{"formula": "cubic inverse perovskite Ca3GeO", "xc": "HSE06", "calculated minimum vertical band gap [eV]": 0.554, "lab value": "Ca3GeO (Imma): optical gap 0.8 eV (from a Tauc plot for a direct gap, at room temperature, by diffuse reflectance, on a pressed powder)"}
{"formula": "Ir2Ga2Sn", "sg": "#164", "xc": "LDA", "density of states N(E) averaged over approximately EF ± 0.2 eV [states/eV per atom]": 0.511}
{"formula": "BaPbScNbO6", "sg": "R3", "xc": "r2SCAN", "remark": "doubtful", "hole effective mass mh* harmonically averaged over directions [m₀]": 2.644}
{"formula": "Mn2CoPt2Pd3", "sg": "#38", "case": "on the lattice of Mn2CoPt2Ni3", "xc": "PBEsol", "density of states N(E) averaged over approximately EF ± 0.2 eV [states/eV per atom]": 1.067, "spin polarization P close to the Fermi level [%]": 42.31, "highest spin moment of any atom [Bohr magnetons]": 3.131}
{"formula": "GaSc2N3", "sg": "Amm2", "case": "on the lattice of GaAl2N3", "xc": "r2SCAN", "calculated minimum vertical band gap [eV]": 2.034}
{"formula": "MgZnSSe", "sg": "R3m", "xc": "SCAN", "average volume per atom [Å3/atom]": 23}
{"formula": "ruthenium dioxide", "sg": "#12", "case": "+1% biaxial strain in the (001) plane", "xc": "GFN1-xTB (tight binding)", "ΔE vs. the undeformed cell [meV atom⁻¹]": 1.471, "direction-averaged in-plane stress σip (positive for tension) [GPa]": 1.962}
{"formula": "BaSnZrTiO6", "sg": "#99", "case": "-2.25% biaxial strain in the (001) plane, other dimensions held", "xc": "r2SCAN", "remark": "doubtful", "hole effective mass mh* harmonically averaged over directions [m₀]": 0.731}
{"formula": "ZrP2O6H2", "sg": "#164", "case": "+1.6% biaxial strain in the (0001) plane", "xc": "r2SCAN+D3(BJ)", "calculated minimum vertical band gap [eV]": 4.612}
{"formula": "Sr2ZrTiO6", "sg": "P4/mmm", "xc": "AM05+U", "calculated minimum vertical band gap [eV]": 2.417}
{"formula": "Rh4Au2Ni5", "sg": "#2", "xc": "MACE-MPA-0 (machine-learned potential)", "shear modulus (VRH average) [GPa]": 71.06, "VRH Young's modulus [GPa]": 189.6, "Poisson's ratio (Voigt–Reuss–Hill average)": 0.334, "polycrystalline longitudinal sound velocity [km/s]": 4.821, "polycrystalline shear wave velocity [km/s]": 2.407, "elastic-constant Debye temperature TD [K]": 337.4}
{"formula": "Cs2TlCl5", "sg": "#107", "case": "+0.75% uniaxial strain along [110]", "xc": "PBEsol", "conduction-band effective mass [m₀]": 0.61}
{"formula": "ordered Lu2Si0.5Ge0.5S", "sg": "#65", "xc": "PET-MAD-S 1.6 (machine-learned potential)", "shear modulus (VRH average) [GPa]": 58.02, "VRH Young's modulus [GPa]": 142.3, "Poisson's ratio (Voigt–Reuss–Hill average)": 0.226, "polycrystalline longitudinal sound velocity [km/s]": 4.411, "polycrystalline shear wave velocity [km/s]": 2.624, "elastic-constant Debye temperature TD [K]": 312.0}
{"formula": "ordered Hg0.6Zn0.4Te", "sg": "#166", "xc": "r2SCAN", "remark": "doubtful: it includes the strain energy of another functional's geometry", "ΔEf [eV per atom]": -0.1}
{"formula": "Ti3SiB", "sg": "#63", "xc": "HSE06", "calculated band-gap energy [eV]": 0.0}
{"formula": "L11 PtCo", "sg": "R-3m", "xc": "LDA", "density of states N(E) averaged over approximately EF ± 0.2 eV [states/eV per atom]": 1.126, "avg. Fermi velocity vF [10⁵ m/s]": 3.791, "spin polarization P close to the Fermi level [%]": -63.54, "highest spin moment of any atom [Bohr magnetons]": 1.802, "lab value": "PtCo (CuAuI type, P4/mmm): ordered moment 1.6 μB (for Co, atomically ordered)"}